Crystal & Symmetry & Method & Remark & Result & experimental value \\
\hline
NiAs-type platinum monobismuthide & P6$_3$/mmc & r2SCAN & metallic, and in good metals electrons carry most of the heat & electronic part of the thermal conductivity at 300 K derived from the electrical resistivity via the W–F law 63 W/(m K); bulk/shear modulus ratio 3.73; compressional wave velocity 3.33 km/s; transverse wave speed c$_T$ 1.48 km/s; mean sound speed 1.67 km/s; T$_{Debye}$ 175 K; κ$_{ph}$,min 0.43 W/(m K) & Debye temperature 158 K (from the low-temperature heat capacity, on a single crystal) \\
Rh$_6$ZrHf & P4/mmm & r2SCAN & metallic, and in good metals electrons carry most of the heat & electronic part of the thermal conductivity at 300 K derived from the electrical resistivity via the W–F law 64 W/(m K); bulk/shear modulus ratio 1.90; compressional wave velocity 5.73 km/s; transverse wave speed c$_T$ 3.18 km/s; mean sound speed 3.55 km/s; T$_{Debye}$ 427 K; κ$_{ph}$,min 1.1 W/(m K) & - \\
Hf3RuZn2 & P4/mmm & r2SCAN & metallic, and in good metals electrons carry most of the heat & electronic part of the thermal conductivity at 300 K derived from the electrical resistivity via the W–F law 25 W/(m K); bulk/shear modulus ratio 2.08; compressional wave velocity 4.45 km/s; transverse wave speed c$_T$ 2.41 km/s; mean sound speed 2.69 km/s; T$_{Debye}$ 309 K; κ$_{ph}$,min 0.77 W/(m K) & - \\
Ru$_3$VY$_2$ & P6$_3$/mmc & r2SCAN & metallic, and in good metals electrons carry most of the heat & electronic part of the thermal conductivity at 300 K derived from the electrical resistivity via the W–F law 7.3 W/(m K); bulk/shear modulus ratio 4.66; compressional wave velocity 4.87 km/s; transverse wave speed c$_T$ 1.99 km/s; mean sound speed 2.25 km/s; T$_{Debye}$ 258 K; κ$_{ph}$,min 0.73 W/(m K) & - \\
ZnAg$_2$Mg$_3$ & P4/mmm & r2SCAN & metallic, and in good metals electrons carry most of the heat & electronic part of the thermal conductivity at 300 K derived from the electrical resistivity via the W–F law 120 W/(m K); bulk/shear modulus ratio 2.24; compressional wave velocity 4.38 km/s; transverse wave speed c$_T$ 2.32 km/s; mean sound speed 2.59 km/s; T$_{Debye}$ 295 K; κ$_{ph}$,min 0.74 W/(m K) & - \\
Y2GaSi2 & P4/mbm & r2SCAN & metallic, and in good metals electrons carry most of the heat & electronic part of the thermal conductivity at 300 K derived from the electrical resistivity via the W–F law 23 W/(m K); bulk/shear modulus ratio 1.67; compressional wave velocity 5.35 km/s; transverse wave speed c$_T$ 3.09 km/s; mean sound speed 3.43 km/s; T$_{Debye}$ 373 K; κ$_{ph}$,min 0.85 W/(m K) & - \\
Y$_3$Se$_2$S$_2$ & C2/m & r2SCAN+rVV10 & metallic, and in good metals electrons carry most of the heat & electronic thermal conductivity at 300 K from the Wiedemann–Franz law (PBEsol) 21 W/(m K); bulk/shear modulus ratio 1.56; compressional wave velocity 4.90 km/s; transverse wave speed c$_T$ 2.88 km/s; mean sound speed 3.19 km/s; T$_{Debye}$ 324 K; κ$_{ph}$,min 0.69 W/(m K) & - \\
Ni$_7$Zr$_2$ & C2/m & r2SCAN & metallic, and in good metals electrons carry most of the heat & electronic part of the thermal conductivity at 300 K derived from the electrical resistivity via the W–F law 30 W/(m K); bulk/shear modulus ratio 2.45; compressional wave velocity 5.93 km/s; transverse wave speed c$_T$ 3.05 km/s; mean sound speed 3.42 km/s; T$_{Debye}$ 437 K; κ$_{ph}$,min 1.2 W/(m K) & - \\
ZrZnAl2 & P4/mmm & r2SCAN & metallic, and in good metals electrons carry most of the heat & electronic part of the thermal conductivity at 300 K derived from the electrical resistivity via the W–F law 110 W/(m K); bulk/shear modulus ratio 1.30; compressional wave velocity 6.58 km/s; transverse wave speed c$_T$ 4.05 km/s; mean sound speed 4.47 km/s; T$_{Debye}$ 521 K; κ$_{ph}$,min 1.3 W/(m K) & - \\
Au$_5$Cu & P4/mmm & r2SCAN & metallic, and in good metals electrons carry most of the heat & electronic part of the thermal conductivity at 300 K derived from the electrical resistivity via the W–F law 220 W/(m K); bulk/shear modulus ratio 7.92; compressional wave velocity 3.21 km/s; transverse wave speed c$_T$ 1.06 km/s; mean sound speed 1.20 km/s; T$_{Debye}$ 141 K; κ$_{ph}$,min 0.46 W/(m K) & - \\
NiYC$_2$ & Amm2 & r2SCAN & metallic, and in good metals electrons carry most of the heat & electronic part of the thermal conductivity at 300 K derived from the electrical resistivity via the W–F law 12 W/(m K); bulk/shear modulus ratio 1.59; compressional wave velocity 7.20 km/s; transverse wave speed c$_T$ 4.21 km/s; mean sound speed 4.67 km/s; T$_{Debye}$ 605 K; κ$_{ph}$,min 1.6 W/(m K) & NiYC2 (Cm): Debye temperature 620 K (polycrystal, calorimetric, relaxation calorimetry) \\
Mn$_2$YSi$_2$ & I4/mmm & r2SCAN & metallic, and in good metals electrons carry most of the heat & electronic thermal conductivity at 300 K from the Wiedemann–Franz law (PBEsol) 24 W/(m K); bulk/shear modulus ratio 1.43; compressional wave velocity 6.80 km/s; transverse wave speed c$_T$ 4.09 km/s; mean sound speed 4.53 km/s; T$_{Debye}$ 537 K; κ$_{ph}$,min 1.3 W/(m K) & - \\
Cu$_4$Er$_3$Si$_4$ & Immm & r2SCAN & metallic, and in good metals electrons carry most of the heat & electronic part of the thermal conductivity at 300 K derived from the electrical resistivity via the W–F law 37 W/(m K); bulk/shear modulus ratio 1.37; compressional wave velocity 5.40 km/s; transverse wave speed c$_T$ 3.28 km/s; mean sound speed 3.63 km/s; T$_{Debye}$ 426 K; κ$_{ph}$,min 1.0 W/(m K) & - \\
Ca2IrB & R3m & r2SCAN+rVV10 & metallic, and in good metals electrons carry most of the heat & κ$_e$ at 300 K (Wiedemann–Franz, r2SCAN) 43 W/(m K); bulk/shear modulus ratio 3.03; compressional wave velocity 4.00 km/s; transverse wave speed c$_T$ 1.92 km/s; mean sound speed 2.16 km/s; T$_{Debye}$ 228 K; κ$_{ph}$,min 0.55 W/(m K) & - \\
Au$_4$Lu & I4/m & r2SCAN & metallic, and in good metals electrons carry most of the heat & electronic part of the thermal conductivity at 300 K derived from the electrical resistivity via the W–F law 67 W/(m K); bulk/shear modulus ratio 3.67; compressional wave velocity 3.27 km/s; transverse wave speed c$_T$ 1.46 km/s; mean sound speed 1.65 km/s; T$_{Debye}$ 185 K; κ$_{ph}$,min 0.49 W/(m K) & - \\
Zr2Ni3P3 & Pnma & r2SCAN & metallic, and in good metals electrons carry most of the heat & electronic thermal conductivity at 300 K from the Wiedemann–Franz law (PBEsol) 9.4 W/(m K); bulk/shear modulus ratio 1.90; compressional wave velocity 6.82 km/s; transverse wave speed c$_T$ 3.79 km/s; mean sound speed 4.23 km/s; T$_{Debye}$ 523 K; κ$_{ph}$,min 1.4 W/(m K) & - \\
L11 PdPt & R-3m & r2SCAN & metallic, and in good metals electrons carry most of the heat & electronic part of the thermal conductivity at 300 K derived from the electrical resistivity via the W–F law 75 W/(m K); bulk/shear modulus ratio 3.88; compressional wave velocity 4.32 km/s; transverse wave speed c$_T$ 1.89 km/s; mean sound speed 2.13 km/s; T$_{Debye}$ 257 K; κ$_{ph}$,min 0.74 W/(m K) & - \\
SnPtRuSc & I$\bar{4}$m2 & r2SCAN & metallic, and in good metals electrons carry most of the heat & electronic part of the thermal conductivity at 300 K derived from the electrical resistivity via the W–F law 62 W/(m K); bulk/shear modulus ratio 2.08; compressional wave velocity 5.04 km/s; transverse wave speed c$_T$ 2.73 km/s; mean sound speed 3.05 km/s; T$_{Debye}$ 355 K; κ$_{ph}$,min 0.89 W/(m K) & - \\
RhRuBaP$_2$ & I$\bar{4}$m2 & r2SCAN & metallic, and in good metals electrons carry most of the heat & electronic part of the thermal conductivity at 300 K derived from the electrical resistivity via the W–F law 28 W/(m K); bulk/shear modulus ratio 1.82; compressional wave velocity 5.09 km/s; transverse wave speed c$_T$ 2.87 km/s; mean sound speed 3.19 km/s; T$_{Debye}$ 350 K; κ$_{ph}$,min 0.82 W/(m K) & - \\
NbScB$_4$ & Immm & r2SCAN & metallic, and in good metals electrons carry most of the heat & electronic part of the thermal conductivity at 300 K derived from the electrical resistivity via the W–F law 92 W/(m K); bulk/shear modulus ratio 1.00; compressional wave velocity 10.5 km/s; transverse wave speed c$_T$ 6.85 km/s; mean sound speed 7.50 km/s; T$_{Debye}$ 1056 K; κ$_{ph}$,min 3.0 W/(m K) & - \\
ε-Ti2N & P42/mnm & r2SCAN & metallic, and in good metals electrons carry most of the heat & electronic part of the thermal conductivity at 300 K derived from the electrical resistivity via the W–F law 32 W/(m K); bulk/shear modulus ratio 1.77; compressional wave velocity 8.76 km/s; transverse wave speed c$_T$ 4.98 km/s; mean sound speed 5.53 km/s; T$_{Debye}$ 714 K; κ$_{ph}$,min 2.0 W/(m K) & - \\
Sn$_2$Zr & Fddd & r2SCAN & metallic, and in good metals electrons carry most of the heat & electronic part of the thermal conductivity at 300 K derived from the electrical resistivity via the W–F law 47 W/(m K); bulk/shear modulus ratio 1.57; compressional wave velocity 4.69 km/s; transverse wave speed c$_T$ 2.76 km/s; mean sound speed 3.06 km/s; T$_{Debye}$ 321 K; κ$_{ph}$,min 0.71 W/(m K) & - \\
Al$_4$Nb$_2$La & I4/mmm & r2SCAN & metallic, and in good metals electrons carry most of the heat & electronic part of the thermal conductivity at 300 K derived from the electrical resistivity via the W–F law 10 W/(m K); bulk/shear modulus ratio 1.85; compressional wave velocity 5.84 km/s; transverse wave speed c$_T$ 3.27 km/s; mean sound speed 3.64 km/s; T$_{Debye}$ 404 K; κ$_{ph}$,min 0.95 W/(m K) & - \\
SnGaRh$_4$Mg$_2$ & P4/mmm & r2SCAN & metallic, and in good metals electrons carry most of the heat & electronic part of the thermal conductivity at 300 K derived from the electrical resistivity via the W–F law 180 W/(m K); bulk/shear modulus ratio 1.84; compressional wave velocity 5.65 km/s; transverse wave speed c$_T$ 3.17 km/s; mean sound speed 3.53 km/s; T$_{Debye}$ 429 K; κ$_{ph}$,min 1.1 W/(m K) & - \\